Simulation summary

1. Sc₃MoN₄ [P-1]: HSE06 calculated smallest direct band-gap energy Eg,dir 0.52 eV, calculated density 5.52 g/cm^3, formation energy ΔEcp relative to the most competing phases -15 meV/atom
2. InGaS3 [P61]: r2SCANh calculated smallest direct band-gap energy Eg,dir 3.27 eV, calculated SOC-corrected band gap 3.25 eV, calculated density 3.91 g/cm^3, formation energy ΔEcp relative to the most competing phases -9 meV/atom [experiment: band gap = 2.73 eV (imaging spectroscopic ellipsometry)]
3. Cs₃SnTe₃ [C2/c]: HSE06 calculated smallest direct band-gap energy Eg,dir 1.87 eV
4. Cu₂GaO₂(BO₃) [P2₁/c]: r2SCANh calculated smallest direct band-gap energy Eg,dir 3.05 eV, calculated density 5.59 g/cm^3, formation energy ΔEcp relative to the most competing phases 13 meV/atom
5. calcium hexafluoroplatinate [R-3]: HSE06 calculated smallest direct band-gap energy Eg,dir 4.99 eV
6. vanadium monoselenide [P6₃/mmc]: HSE06 calculated smallest direct band-gap energy Eg,dir 2.97 eV
7. Al₂C₄As₂N₂H₁₆S₇ [C2/c]: HSE06 calculated smallest direct band-gap energy Eg,dir 3.80 eV
8. CuCd₂AlSe₂S₂ [Cm]: HSE06 calculated smallest direct band-gap energy Eg,dir 1.54 eV
9. chalcopyrite BeGeP₂: HSE06 calculated smallest direct band-gap energy Eg,dir 1.92 eV
10. Li₂CdGeO₄ [Pmn2₁]: HSE06 calculated smallest direct band-gap energy Eg,dir 4.34 eV, calculated SOC-corrected band gap 4.18 eV
11. potassium pentaselenide [P2₁2₁2₁]: r2SCAN+rVV10 calculated smallest direct band-gap energy Eg,dir 1.08 eV
12. Ca₂Ni₃O₈ [C2/m]: r2SCAN+U+rVV10 calculated smallest direct band-gap energy Eg,dir 1.43 eV
13. CdInAsS [Pca2₁]: r2SCANh calculated smallest direct band-gap energy Eg,dir 1.32 eV, calculated SOC-corrected band gap 1.25 eV, calculated density 5.19 g/cm^3, formation energy ΔEcp relative to the most competing phases 24 meV/atom
14. SrSnGeO₅ [C2/c]: HSE06 calculated smallest direct band-gap energy Eg,dir 4.38 eV, calculated SOC-corrected band gap 4.32 eV
15. HgIn4As4Se [R3m]: HSE06 calculated smallest direct band-gap energy Eg,dir 0.24 eV, calculated density 6.01 g/cm^3, formation energy ΔEcp relative to the most competing phases -3 meV/atom
16. CaMg₅Bi₄ [P-3m1]: HSE06 calculated smallest direct band-gap energy Eg,dir 0.68 eV
17. CaTiGeO₅ [C2/c]: HSE06 calculated smallest direct band-gap energy Eg,dir 4.53 eV
18. ErZnAsO [P4/nmm]: HSE06 (remark: 4f levels left out) calculated smallest direct band-gap energy Eg,dir 1.78 eV
19. Cu₂ZnIn₂S₅ [C222₁]: r2SCAN calculated smallest direct band-gap energy Eg,dir 0.63 eV
20. Li3Ta4O12 [P1]: HSE06 calculated smallest direct band-gap energy Eg,dir 1.66 eV
21. Ga(NH3)2F3 [C2/m]: HSE06 calculated smallest direct band-gap energy Eg,dir 7.64 eV
22. zirconium titanate [P2₁2₁2]: r2SCAN calculated smallest direct band-gap energy Eg,dir 3.16 eV [experiment: ZrTiO4 (alloy, Pbcn): band gap = 3.65 eV (diffuse reflectance at room temperature)]
23. Sb2OS2 [P-1]: HSE06+D3 calculated smallest direct band-gap energy Eg,dir 1.79 eV, calculated SOC-corrected band gap 1.74 eV, calculated density 5.20 g/cm^3, formation energy ΔEcp relative to the most competing phases -3 meV/atom [experiment: density = 4.6 g/cm³ (kermesite)]
24. NbSiO₄ [Pmmn]: HSE06 calculated smallest direct band-gap energy Eg,dir 2.48 eV, calculated density 4.43 g/cm^3, formation energy ΔEcp relative to the most competing phases 101 meV/atom